Computed values

| Crystal | Space group | System | lab value | Functional | Remark | Result |
|---|---|---|---|---|---|---|
| K$_2$HOCl | P2$_1$/m, monoclinic | - | - | DFT (PBEsol) | without LO-TO splitting | top zone-centre optical mode 3647 cm^-1 |
| Sr$_3$Ca$_3$GeO$_8$ | C2/m, monoclinic | +3% (001) biaxial strain, out-of-plane dimension fixed | - | DFT (r2SCAN) | without LO-TO splitting | top zone-centre optical mode 510 cm^-1 |
| Be$_4$Te$_3$S | Pm, monoclinic | - | - | HSE06+D3 | - | theoretical density 4.310 g/cm3; avg. NN distance r$_{NN}$ 2.270 angstrom; cell parameter a 6.571 angstrom; cell length b 3.813 angstrom; lattice parameter c 7.246 angstrom; conventional unit cell angle β 106.9 ° |
| ScRhAu$_4$ | C2/m, monoclinic | - | - | DFT (PBEsol) | - | theoretical density 15.64 g/cm3; avg. NN distance r$_{NN}$ 2.785 angstrom; cell parameter a 5.028 angstrom; cell length b 8.590 angstrom; lattice parameter c 4.975 angstrom; conventional unit cell angle β 112.3 ° |
| spinel MgSc2Se4 | Fd-3m | - | - | DFT (r2SCAN) | - | lowest zone-centre optic mode frequency (negative when imaginary) 70.22 cm^-1 |
| BaCaN$_4$ | C2, monoclinic | - | - | DFT (r2SCAN) | - | near-Fermi-level density of states (DOS, window half-width ≈ 0.2 eV) 0.463 states/eV per atom |
| LiTlO | R$\bar{3}$m, rhombohedral | - | - | rev-vdW-DF2 | - | VRH shear modulus G 19.12 GPa; isotropic Young's modulus in the Voigt–Reuss–Hill (VRH) scheme 48.36 GPa; C$_{11}$ 81.97 GPa; C$_{12}$ 30.06 GPa; C$_{13}$ 14.23 GPa |
| CsK2YNb2O8 | P-3m1 | - | - | SevenNet-l3i5 (machine-learned potential) | - | VRH shear modulus G 24.37 GPa; isotropic Young's modulus in the Voigt–Reuss–Hill (VRH) scheme 60.22 GPa; C$_{11}$ 87.75 GPa; C$_{12}$ 31.23 GPa; C$_{13}$ 14.48 GPa; C$_{33}$ 57.80 GPa |
| CuCdGaTe$_3$ | Cm, monoclinic | - | - | hybrid DFT (HSE06) | - | calculated bandgap 0.9 eV |
| wurtzite BeO | P6$_3$mc, hexagonal | - | thermal conductivity 250 W/(m K) (wurtzite, ceramic), thermal conductivity 370 W/(m K) (bromellite, in the basal plane), thermal conductivity 370 W/(m K) (300 K) | PET-OMAD-S (machine-learned potential) | - | average lattice thermal conductivity at 300 K 346.6 W/m-K; lattice contribution to the thermal conductivity normal to the c axis at 300 K 347.9 W/m-K; κ$_{ph}$ ∥ c at 300 K 344.0 W/m-K; κ$_l$,avg (300 K, no isotope scattering) 353.6 W/m-K |
| LiBa$_2$RuO$_6$ | Fm$\bar{3}$m, cubic | - | - | hybrid DFT (HSE06) | - | calculated bandgap 0.0 eV |
| Cu2HgSiSe4 | I-42m | - | - | DFT (PBEsol) | - | C$_{44}$ 34.14 GPa; Poisson's ratio (Hill) 0.340; polycrystalline longitudinal elastic wave velocity v$_l$ 4.027 km s⁻¹; transverse wave speed c$_T$ in a polycrystalline solid 1.981 km s⁻¹; elastic Debye temperature θ$_D$ 235.9 K |